Computed values

BiO2 [C2/c] | PBEsol | a 12.30 Å | b-axis lattice constant 5.209 Å | c lattice constant 5.582 Å | volumetric mass density 9.446 g/cm3 | average nearest-neighbor distance 2.118 Å | conventional unit-cell parameter β 108.7 °; vs observed: a = 12.367, b = 5.118, c = 5.567 Å (powder diffraction, on the paper's own axes)
Ag2InBi3 [Amm2] | r²SCAN | a 3.445 Å | b-axis lattice constant 5.091 Å | c lattice constant 18.24 Å | volumetric mass density 9.941 g/cm3 | average nearest-neighbor distance 2.992 Å | shortest Bi nearest-neighbour distance 3.040 Å
LaNdBiO2 [P4/mmm] | PBEsol | a 3.977 Å | c lattice constant 13.94 Å | volumetric mass density 7.896 g/cm3 | average nearest-neighbor distance 2.575 Å
SrBi2O4 [C2/m], at 3 GPa | r²SCAN+D3(BJ) | a 18.73 Å | b-axis lattice constant 4.299 Å | c lattice constant 5.765 Å | volumetric mass density 8.158 g/cm3 | average nearest-neighbor distance 2.130 Å | shortest O nearest-neighbour distance 2.011 Å; vs observed: SrBi2O4 (C2/m): a = 19.301, b = 4.356, c = 6.105 Å (X-ray powder diffraction, on the paper's own axes); SrBi2O4 (C2/m) at ambient pressure: density 7.392 g/cm³ (from XRD lattice parameters)